LiH2As3O9 (P21/c) by DFT-HSE06 → calculated smallest direct band-gap energy E_g,dir 5.23 eV, calculated fundamental gap including spin–orbit effects 5.23 eV
edgarbaileyite (Hg6O7Si2) by DFT-HSE06 → calculated smallest direct band-gap energy E_g,dir 2.76 eV, calculated fundamental gap including spin–orbit effects 2.38 eV, calculated SOC-corrected minimum direct gap 2.77 eV
monoclinic C3H3O3N3 (C2/c) by DFT-HSE06 → calculated smallest direct band-gap energy E_g,dir 6.55 eV, calculated fundamental gap including spin–orbit effects 6.55 eV
monoclinic CrFe2O5 (C2/c) by DFT-HSE06 → calculated smallest direct band-gap energy E_g,dir 2.10 eV
orthorhombic Au4Cs3Rb (Pmmm) by DFT-HSE06 → calculated smallest direct band-gap energy E_g,dir 0.97 eV, calculated fundamental gap including spin–orbit effects 0.80 eV, calculated SOC-corrected minimum direct gap 0.94 eV
monoclinic Al2BaCl8 (P2/c) by DFT-HSE06 → calculated smallest direct band-gap energy E_g,dir 7.00 eV, calculated fundamental gap including spin–orbit effects 6.93 eV
MnPa2MoO8 (I-4m2) by r²SCAN+U → calculated smallest direct band-gap energy E_g,dir 2.29 eV, calculated fundamental gap including spin–orbit effects 2.02 eV
cubic Rh3S4 (Fd-3m) by DFT-HSE06 → calculated smallest direct band-gap energy E_g,dir 0.60 eV
rhombohedral AgLaSeTe (R-3m) by DFT-HSE06 → calculated smallest direct band-gap energy E_g,dir 2.28 eV, calculated fundamental gap including spin–orbit effects 2.01 eV, calculated SOC-corrected minimum direct gap 2.04 eV
monoclinic K5O3Rb (C2/m) by r²SCAN+rVV10 → calculated smallest direct band-gap energy E_g,dir 0.87 eV
rhombohedral Br3HgIn3 (R-3) by r²SCAN+rVV10 → calculated smallest direct band-gap energy E_g,dir 1.13 eV, calculated fundamental gap including spin–orbit effects 0.58 eV
cubic F6Fr2KY (Fm-3m) by DFT-HSE06 → calculated smallest direct band-gap energy E_g,dir 8.39 eV, calculated fundamental gap including spin–orbit effects 8.09 eV, calculated SOC-corrected minimum direct gap 8.09 eV
orthorhombic MgMoO4 (Cmcm) by DFT-HSE06 → calculated smallest direct band-gap energy E_g,dir 5.48 eV, calculated fundamental gap including spin–orbit effects 5.43 eV [measured: MgMoO4 (C2/m): optical gap 4.97 eV (the energy at which the edge's Urbach tails converge, from 100 to 500 K, by optical absorption, on a single crystal)]
orthorhombic BiFrLi2 (Pmmn) by DFT-HSE06 → calculated smallest direct band-gap energy E_g,dir 0.58 eV, calculated fundamental gap including spin–orbit effects 0.23 eV, calculated SOC-corrected minimum direct gap 0.27 eV
rhombohedral Cl3HgSc (R-3) by DFT-HSE06 → calculated smallest direct band-gap energy E_g,dir 1.95 eV, calculated fundamental gap including spin–orbit effects 1.48 eV, calculated SOC-corrected minimum direct gap 1.96 eV
orthorhombic AgBaGdSe3 (Cmcm) by DFT-HSE06 → calculated smallest direct band-gap energy E_g,dir 2.38 eV
orthorhombic FNSi (Pmn21) by GW (G0W0@r²SCAN) → calculated smallest direct band-gap energy E_g,dir 8.48 eV, Z_VBM 0.82, quasiparticle weight at the conduction band minimum 0.86
monoclinic AsGa3Se2Te (Cm) by DFT-HSE06 → calculated smallest direct band-gap energy E_g,dir 0.92 eV, calculated fundamental gap including spin–orbit effects 0.84 eV, calculated SOC-corrected minimum direct gap 0.84 eV
monoclinic C3H18ClLaNO13P3 (Cc) by DFT-HSE06 → calculated smallest direct band-gap energy E_g,dir 7.44 eV, calculated fundamental gap including spin–orbit effects 7.28 eV
orthorhombic F3Rb2 (Cmc21) by DFT-HSE06 → calculated smallest direct band-gap energy E_g,dir 2.44 eV
trigonal BiCaO6Sb (P-31c) by DFT-r2SCAN → calculated smallest direct band-gap energy E_g,dir 2.34 eV, calculated fundamental gap including spin–orbit effects 2.23 eV
HfTi4Se10 (P-3m1) by DFT-HSE06 → calculated smallest direct band-gap energy E_g,dir 0.63 eV, calculated fundamental gap including spin–orbit effects 0.00 eV
triclinic Cl6InTl2V (P-1) by DFT-HSE06 → calculated smallest direct band-gap energy E_g,dir 1.99 eV, calculated fundamental gap including spin–orbit effects 1.98 eV
trigonal EuGaHSn (P3m1) by DFT-HSE06 → calculated smallest direct band-gap energy E_g,dir 1.11 eV
triclinic C17H12BrNO (P-1) by DFT-HSE06 → calculated smallest direct band-gap energy E_g,dir 3.53 eV, calculated fundamental gap including spin–orbit effects 3.52 eV
triclinic Nb3O14PSr4 (P1) by DFT-r2SCAN → calculated smallest direct band-gap energy E_g,dir 3.17 eV
triclinic GeKSe3 (P-1) by DFT-HSE06 → calculated smallest direct band-gap energy E_g,dir 2.33 eV, calculated fundamental gap including spin–orbit effects 2.14 eV
monoclinic Cd3F4Se (Cc) by DFT-HSE06 → calculated smallest direct band-gap energy E_g,dir 2.96 eV, calculated fundamental gap including spin–orbit effects 2.84 eV
monoclinic O12Re2Yb5 (C2/m) by DFT-HSE06 → calculated smallest direct band-gap energy E_g,dir 0.44 eV
orthorhombic AuCrGeS3 (Cmcm) by DFT-HSE06 → calculated smallest direct band-gap energy E_g,dir 1.17 eV
triclinic C20H32CdN4O6S2 (P-1) by DFT-HSE06 → calculated smallest direct band-gap energy E_g,dir 4.06 eV, calculated fundamental gap including spin–orbit effects 4.01 eV
TlCuRuCl6 (P21) by DFT-HSE06 → calculated smallest direct band-gap energy E_g,dir 1.48 eV